CrNb8Mo7O32 [Fmmm] was studied in r²SCAN+U, where its largest atomic moment equals 2.43 μB, its magnetisation equals 0.00 T and its lead of parallel spins over the best other order equals -53 meV per magnetic atom.
Within HSE06, copper cadmium germanium sulfide [Pc] is found to have a theoretical band gap of 1.70 eV. Experimentally, Cu2CdGeS4 (orthorhombic wurtzite-like, Pmn21) has a band gap of 2.05 eV (quoted from earlier experiment).
Within r²SCAN+rVV10, the (100) surface of AgCd2GaS4 [Pmn21] is found to have a surface energy of 0.56 J/m².
Within r²SCAN, Ho3PdGe3 [C2/m] is found to have a volume of 20.9 Å³ per atom.
Within r²SCAN+rVV10, Ba3Te4O11 [P-1] is found to have a depth of the self-trapped hole's level of 2.13 eV and a hole self-trapping energy of 0.743 eV.
Within the study of a defect in DD-RSH-CAM (with r²SCAN+rVV10's lattice and size correction), a S self-interstitial in ordered Mg0.25Hg0.75S [P-43m] is found to have a defect's donor level by DD-RSH-CAM, below the conduction-band bottom of 0.70 eV and a defect's deepest level by DD-RSH-CAM, from the nearer band edge of 0.70 eV.
Mg16OS15 [I-43m] was studied in r²SCANh, where its theoretical band gap equals 4.25 eV.
Within r²SCAN+rVV10, CaGe3S4 [Pm] is found to have a binding energy of a hydrogen-like acceptor of 10.0 meV, an orbital radius of a hydrogen-like acceptor of 24.0 Å, a binding energy of a hydrogen-like donor of 6.0 meV, an orbital radius of a hydrogen-like donor of 38.4 Å and a static permittivity that screens a point charge of 29.6.
Within r²SCAN, La2MgMnO6 [R-3] is found to have a largest atomic moment of 2.47 μB, a magnetisation of 0.00 T and a lead of parallel spins over the best other order of -6 meV per magnetic atom.
Within r²SCAN, the (110) surface of ScCo [Pm-3m] is found to have an adsorption energy of whole H2O in r2SCAN of -0.96 eV.
The (11-2) surface of Hf2Ni7 [C2/m] (spin-restricted) was studied in r²SCAN, where its surface energy equals 2.62 J/m².
Mg4VO5 [R-3m] was studied in r²SCAN, where its volume equals 9.4 Å³ per atom.
The (101) surface of Ho6Ni2Ga [Immm] (spin-restricted) was studied in r²SCAN, where its surface energy equals 1.19 J/m².
Within r²SCAN+rVV10, oP10-chromium tetraboride is found to have a density of 4.35 g/cm³, an energy above competing phases of -65 meV/atom, a cohesive energy of 6.07 eV/atom and a states at Fermi level of 0.07 per eV per atom. As measured, CrB4 (Pnnm) has a density of 4.25 g/cm³ (theoretical density).
Within HSE06, Sb2O2Te [I4/mmm] is found to have a theoretical band gap of 0.00 eV.
Within r²SCAN+rVV10, the (001) surface of YAlO3 [Pnma] is found to have a surface energy of 2.05 J/m².